HSE06 hybrid DFT predicts that Sr3Fe2O5 [Immm] has a calculated band gap of 2.07 eV. HSE06 hybrid DFT predicts that tetragonal Be2SeS [P-4m2] has a calculated band gap of 3.41 eV. HSE06 hybrid DFT predicts that AsIO5 [C2/c] has a calculated band gap of 3.05 eV. HSE06 hybrid DFT gives tetragonal Li2BeSiS4 [I-4] a calculated band gap of 4.20 eV. HSE06 hybrid DFT gives monoclinic BaCaCoN2 [C2/m] a calculated band gap of 1.61 eV. r2SCAN+rVV10 gives orthorhombic Rb2PtS2 [Immm] a calculated band gap of 1.50 eV. HSE06 hybrid DFT gives rhombohedral CdIn4P4Se [R3m] a calculated band gap of 1.20 eV. r2SCAN meta-GGA predicts that trigonal SrFeIrO6 [P312] has a calculated band gap of 0.54 eV. HSE06 hybrid DFT gives HgZnSi2As4 [I-4] a calculated band gap of 1.51 eV. HSE06 hybrid DFT predicts that Zn2Al2S5 [P21] has a calculated band gap of 4.30 eV. DD-RSH-CAM with spin-orbit coupling gives hexagonal SrAgP [P6_3/mmc] a calculated band gap of 0.84 eV. an optimally tuned hybrid with spin-orbit coupling gives orthorhombic AgHgSeF [Pmma] a calculated band gap of 1.49 eV. HSE06 hybrid DFT predicts that triclinic SrGaSbO5 [P-1] has a calculated band gap of 4.15 eV. HSE06 hybrid DFT gives cubic copper tantalum telluride [P-43m] a calculated band gap of 1.73 eV. HSE06+D3 gives chalcopyrite copper gallium telluride a calculated band gap of 1.58 eV. When it is measured, the band gap is 1.24 eV (chalcopyrite, direct). r2SCAN meta-GGA gives tetragonal AcHg6 [P4/mmm] a calculated band gap of 0.00 eV. TASK predicts that orthorhombic copper zinc silicon sulfide [Pmn2_1] has a calculated band gap of 2.51 eV. When it is measured, the band gap is 3.25 eV (orthorhombic, wurtzite-derived). HSEsol gives cubic cadmium peroxide a calculated band gap of 3.04 eV. r2SCAN meta-GGA predicts that orthorhombic GaTaBr8 [Cmcm] has a calculated band gap of 2.33 eV. HSE06 hybrid DFT gives Sr4Nb2O9 [P63/m] a calculated band gap of 5.54 eV. HSEsol gives rhombohedral Al4SnS8 [R3m] a calculated band gap of 1.41 eV. TASK predicts that gamma-gallium(II) selenide [R3m] has a calculated band gap of 2.21 eV. Experimentally, GaSe (R3m) has a band gap of 2.0 eV. G0W0 with spin-orbit coupling predicts that tetragonal ZnBeGe2N4 [I-4] has a calculated band gap of 4.13 eV. HSE06 hybrid DFT gives orthorhombic KAlSb4 [Pnma] a calculated band gap of 0.71 eV.